Simulation summary

compound & space group & case & functional & remark & atomic volume [A^3/atom] & expt. \\
\hline
ZrSn3S8 & R-3m & +1.5% biaxial strain in the (0001) plane & r2SCAN & - & 24.4 & - \\
C15 HfV$_2$ & Fd-3m & - & PET-MAD-S 1.6 (machine-learned potential) & - & 16.3 & volume 16.80 Å³/atom (diffraction) \\
monoclinic CaTiCl$_5$ & C2/c & - & PBEsol & - & 25.7 & - \\
VPF & Cmmm & - & MACE-MPA-0 (machine-learned potential) & not the ground state; doubtful: it relaxed to a cell whose proportions differ from the given one's by over 8% & 16.6 & - \\